Calculated properties

monoclinic H1 I2 Tl2 (C2/m, #12) was studied in r2SCAN+rVV10, where its mean atomic volume equals 34 Å^3/atom.
Within DFT (r2SCAN), monoclinic Cu1 Pd3 Pt1 (P2$_{1}$/m, #11) is found to have a mean atomic volume of 14 Å^3/atom.
tetragonal Co1 Cu2 Ga1 (P4/mmm, #123) was studied in DFT (r2SCAN), where its mean atomic volume equals 12 Å^3/atom.
Within DFT (r2SCAN), orthorhombic Ag3 Ba3 Ga8 (Immm, #71) is found to have a mean atomic volume of 23 Å^3/atom.
monoclinic Co1 La6 Pd2 (P2$_{1}$/c, #14) was studied in DFT (r2SCAN), where its mean atomic volume equals 30 Å^3/atom.
C12H12CoN2O6V2 (P-1) was studied in r2SCAN+rVV10, where its mean atomic volume equals 10 Å^3/atom.
monoclinic Np1 O6 Sr2 U1 (P2$_{1}$/c, #14) was studied in r2SCAN+U, where its mean atomic volume equals 16 Å^3/atom.
Cs3Er2PuS6 (C2/m) was studied in r2SCAN+rVV10, where its mean atomic volume equals 29 Å^3/atom.
tetragonal Ga1 Pt2 Zn1 (P4/mmm, #123) was studied in DFT (r2SCAN), where its mean atomic volume equals 14 Å^3/atom.
rhombohedral Ir8 La3 Sc1 (R3m, #160) was studied in DFT (r2SCAN), where its mean atomic volume equals 18 Å^3/atom.
In the lab, C3H6BiN9O (P21/c) shows a volume of 11.71 Å³/atom (173 K, diffraction). monoclinic C$_{3}$H$_{6}$BiN$_{9}$O (P2$_{1}$/c, #14) was studied in r2SCAN+rVV10, where its mean atomic volume equals 11 Å^3/atom.
Within DFT (r2SCAN), Mn4CuGaC2 (P-6m2) is found to have a mean atomic volume of 11 Å^3/atom.
monoclinic As2 Ca6 N1 S1 (P2$_{1}$/c, #14) was studied in DFT (r2SCAN), where its mean atomic volume equals 24 Å^3/atom.
hexagonal Al3 Ba1 Co2 Ga6 (P6/mmm, #191) was studied in DFT (r2SCAN), where its mean atomic volume equals 17 Å^3/atom.
Within DFT (r2SCAN), rhombohedral C2 Hf1 Ta1 (R$\bar{3}$m, #166) is found to have a mean atomic volume of 12 Å^3/atom.
Within DFT (r2SCAN), Ni7PtAs2 (I4/mmm) is found to have a mean atomic volume of 13 Å^3/atom.
Experiment gives Ca1 Ga2 O4 (P21/c) a volume of 13.29 Å³/atom (diffraction). Within DFT (r2SCAN), orthorhombic Ca1 Ga2 O4 (Pbcm, #57) is found to have a mean atomic volume of 12 Å^3/atom.
Within DFT (r2SCAN), orthorhombic Ba1 Mg1 S3 Zn1 (Cmcm, #63) is found to have a mean atomic volume of 22 Å^3/atom.
Within DFT (r2SCAN), rhombohedral Mg4 N8 Nb3 Ta1 (R$\bar{3}$m, #166) is found to have a mean atomic volume of 10 Å^3/atom.
YCoGe (P4/nmm) was studied in DFT (r2SCAN), where its mean atomic volume equals 19 Å^3/atom.
Within DFT (r2SCAN), monoclinic Ca8 In1 Rh2 (C2, #5) is found to have a mean atomic volume of 32 Å^3/atom.
Within DFT (r2SCAN), cubic Ir1 Ru1 Sc2 (Fm$\bar{3}$m, #225) is found to have a mean atomic volume of 16 Å^3/atom.
SrCa2Zn3 (P4/mmm) was studied in DFT (r2SCAN), where its mean atomic volume equals 26 Å^3/atom.
Within DFT (r2SCAN), trigonal La1 Mg1 O6 Re1 (P312, #149) is found to have a mean atomic volume of 13 Å^3/atom.
Within DFT (r2SCAN), monoclinic Co8 Fe2 Rh1 (C2/m, #12) is found to have a mean atomic volume of 11 Å^3/atom.
Within DFT (r2SCAN), monoclinic Cr1 Li4 O6 Pb1 (C2, #5) is found to have a mean atomic volume of 10 Å^3/atom.
Within DFT (r2SCAN), tetragonal In1 Rh5 Si2 Y2 (P4/mbm, #127) is found to have a mean atomic volume of 17 Å^3/atom.
As measured, NpO2(IO3) (Pna21) has a volume of 16.25 Å³/atom (193 K, diffraction). Within DFT (r2SCAN), NpO2(IO3) (Pna21) is found to have a mean atomic volume of 17 Å^3/atom.
rhombohedral Au4 In1 Mg2 Zn1 (R$\bar{3}$m, #166) was studied in DFT (r2SCAN), where its mean atomic volume equals 18 Å^3/atom.
Within DFT (r2SCAN), orthorhombic Pt2 Sn1 Tl1 (Pmmn, #59) is found to have a mean atomic volume of 21 Å^3/atom.
As measured, C10H7F2N3O (P-1) has a volume of 10.66 Å³/atom (294 K, diffraction). triclinic C$_{10}$H$_{7}$F$_{2}$N$_{3}$O (P$\bar{1}$, #2) was studied in r2SCAN+rVV10, where its mean atomic volume equals 10 Å^3/atom.
trigonal C6 Cd2 N6 Os1 (P$\bar{3}$1m, #162) was studied in DFT (r2SCAN), where its mean atomic volume equals 15 Å^3/atom.